* Sb2Te2S in Pnma: r²SCAN+rVV10 atomic volume 30.0 Å3/atom
* K2NiF4-type Ba2RuO4: DFT (r2SCAN) atomic volume 15.3 Å3/atom
* N-Nb2O5: r²SCANh atomic volume 14.0 Å3/atom; vs experiment: Nb2O5 (C2/c): volume 11.91 Å³/atom (diffraction)
* Th3AsN3 in R-3, #148: DFT (r2SCAN) atomic volume 21.8 Å3/atom
* Y2IrSn2 in C2/m, #12: DFT (r2SCAN) atomic volume 24.1 Å3/atom
* lukkulaisvaaraite (Ag2Pd14Te9): DFT (r2SCAN) atomic volume 19.5 Å3/atom; vs experiment: volume 18.98 Å³/atom (diffraction)
* LaAu2 in P6/mmm, #191, non-spin-polarized: DFT (r2SCAN) atomic volume 24.3 Å3/atom
* AgFe2Mo3O12 in P-1, #2: r²SCAN+U atomic volume 14.3 Å3/atom
* La6PrTe8 in Fm-3m, #225: r²SCAN+rVV10 atomic volume 35.6 Å3/atom
* Mg2ZnSe2S in Cmc2_1, #36: DFT (r2SCAN) atomic volume 23.9 Å3/atom
* Ba3Cd2Bi2Sb2 in C2/m, #12: r²SCAN+rVV10 atomic volume 35.6 Å3/atom
* SrZnGa in Imm2, #44: DFT (r2SCAN) atomic volume 23.4 Å3/atom
* RbTlO2 in R-3m, #166: DFT (r2SCAN) atomic volume 16.8 Å3/atom
* NdInO3 in Pnma, #62: DFT (r2SCAN) atomic volume 13.7 Å3/atom
* Pr5Co2B6 in R-3m, #166: DFT (r2SCAN) atomic volume 16.7 Å3/atom; vs experiment: volume 16.35 Å³/atom (diffraction)
* AgZnGaTe3 in I-42d: r²SCAN+rVV10 atomic volume 29.4 Å3/atom